Compound & Space group & System & Theory & Remark & Formation energy per atom [eV per atom] & experiment \\
\hline
Hf$_{3}$WO$_{8}$ & P1 & - & AM05 & doubtful: it includes the strain energy of another functional's geometry & -3.0 & - \\
H$_6$Na$_2$O$_{10}$SSe & P1, triclinic & - & r²SCAN & - & -1.3 & - \\
ordered Cd$_{0.75}$Hg$_{0.25}$Te & Cm & - & DFT-LDA & doubtful: it includes the strain energy of another functional's geometry & -0.3 & - \\
ordered Sn$_{0.2}$Si$_{0.3}$Ge$_{0.5}$ & Imm2 & - & GGA-PBEsol & - & 0.0 & - \\
orthorhombic tridymite (SiO2) & C2221 & - & SevenNet-0 (machine-learned potential) & - & -2.8 & SiO2 (alpha quartz, P3121): formation enthalpy = -910.94 kJ/mol, or -3.1471 eV/atom \\
ordered PtGe$_{0.5}$Si$_{0.5}$ & P2$_{1}$/m & - & r²SCAN & - & -0.6 & - \\
MnP-type NiSi & Pnma & - & GGA-PBEsol & doubtful: it includes the strain energy of another functional's geometry & -0.6 & formation enthalpy = -86.3 kJ/mol \\
PbGe & F-43m & - & r²SCAN & doubtful: it includes the strain energy of another functional's geometry & 0.2 & - \\
RhCoNi$_{3}$ & Imm2 & - & MACE-MPA-0 (machine-learned potential) & - & 0.0 & - \\
Ba2TiPbO6 & P4mm & - & GGA-PBE & - & -2.4 & - \\
Ga$_{3}$As$_{2}$Sb & Imm2 & - & GGA-PBEsol & - & -0.2 & - \\
ZrNbN$_{2}$ & P$\bar{6}$m2 & - & PET-OMat-S (machine-learned potential) & - & -1.4 & - \\
TiSn4S10 & C2/m & sheet, 1 layer & PET-MAD-S 1.6+D3(BJ) (machine-learned potential) & - & -0.7 & - \\
ordered Si$_{1.5}$Ge$_{0.5}$C & C222$_{1}$ & - & GGA-PBE & doubtful: it includes the strain energy of another functional's geometry & 0.2 & - \\
In$_{2}$Ga$_{4}$PSb$_{3}$As$_{2}$ & Pm & - & SevenNet-l3i5 (machine-learned potential) & - & -0.2 & - \\
Ga$_{2}$Al$_{3}$B$_{3}$N$_{8}$ & Pm & - & rev-vdW-DF2 & - & -1.0 & - \\
ordered Sn$_{0.5}$Si$_{0.5}$O$_{2}$ & P321 & - & optB86b-vdW & doubtful: it includes the strain energy of another functional's geometry & -2.1 & - \\
Bi$_{3}$SbPO$_{4}$Cl & Cm & - & GGA-PBE & - & -0.9 & - \\
Pb$_{3}$ZrHf$_{2}$O$_{9}$ & Amm2 & - & rSCAN & doubtful: it includes the strain energy of another functional's geometry & -2.8 & - \\
CaN$_{2}$ & I4/mmm & - & GGA-PBEsol & - & -0.6 & - \\
rock-salt TaC & Fm$\bar{3}$m & - & revPBE & doubtful: it includes the strain energy of another functional's geometry & -0.6 & formation enthalpy = -34.6 kcal/mol (298 K) \\
AlB$_{3}$Sb$_{2}$As$_{2}$ & Cmm2 & - & r²SCAN & doubtful: it includes the strain energy of another functional's geometry & 0.2 & - \\
spinel Cd$_{2}$SiO$_{4}$ & - & - & GGA-PBEsol & - & -1.8 & - \\
InScO3 & R3c & - & DFT-LDA & doubtful: it includes the strain energy of another functional's geometry & -2.9 & - \\
Mo$_{3}$Ni$_{2}$ & C2/m & - & GGA-PBEsol & doubtful: it includes the strain energy of another functional's geometry & 0.0 & - \\
SnPbSeS & I$\bar{4}$m2 & - & GGA-PBEsol & - & -0.5 & - \\
ZnMn$_{2}$Se$_{4}$ & Fd$\bar{3}$m & - & PW91 & doubtful: it includes the strain energy of another functional's geometry & -0.5 & - \\
ordered SrAl$_{0.25}$Ga$_{0.75}$Ge & P$\bar{6}$m2 & - & GGA-PBEsol & - & -0.5 & - \\
ordered KTa$_{0.5}$Nb$_{0.5}$O$_{3}$ & P4/mmm & - & DFT-LDA & - & -3.1 & - \\
CoNi$_{2}$Cu & Pmm2 & - & MACE-MPA-0 (machine-learned potential) & - & 0.1 & - \\
orthorhombic GeS & Pnma & nanosheet, number of layers: 1 & r²SCAN & doubtful: it includes the strain energy of another functional's geometry & -0.2 & - \\
ScSbSe2Te & R3m & sheet, 1 layer & optB88-vdW & - & -0.8 & - \\